Calculated properties

When MoNiSi (Cmcm) is calculated with DFT (r2SCAN), the E_f is -0.51 eV per atom. When F₆NiPb₂ (I4/mmm) is calculated with DFT (r2SCAN), the largest atomic magnetic moment is 1.68 Bohr magnetons, the μ_0M_s is 0.00 T and the energy change from FM to the most stable non-FM ordering is -88 meV per magnetic atom. When B₄EuOs₄ (P4₂/n) is calculated with DFT-PBE, the density is 13.72 g/cm3, the energy above the convex hull of competing phases is -15 meV per atom, the cohesive energy of the solid is 7.05 eV per atom and the DOS at EF is 0.77 per eV per atom. We ran hybrid DFT (HSE06) on Br₂F₂Ru (Cmmm) and found that its theoretical band gap Eg is 2.31 eV. When B₆TaTi₂ (R-3m) is calculated with DFT (r2SCAN), the E_f is -1.01 eV per atom. We ran DFT (r2SCAN) on Ir₂PbS₄ (Fd-3m) and found that its modulus of rigidity (G) is 17 GPa and its Young's modulus is 48 GPa. We ran DFT (r2SCAN) on BaLi₂O₂ (P-3m1) and found that its theoretical band gap Eg is 3.62 eV. When Ba₃Lu₄O₉ (R32) is calculated with hybrid DFT (HSE06), the theoretical minimum direct energy gap is 4.77 eV, the density is 8.02 g/cm3 and the energy above the convex hull of competing phases is 10 meV per atom. In the lab, Ba3Lu4O9 (R3) shows a band gap of 5.64 eV (powder, diffuse reflectance).